Measurements on GaAl2N3 (alloy, P63mc) find a band gap of 4.87 eV (film, optical transmittance and reflectance).
Task: estimate the mBJ result for GaAl2N3 (P-3m1) (+2.4% biaxial strain in the (0001) plane, other dimensions held).
Answer: calculated smallest direct gap 3.563 eV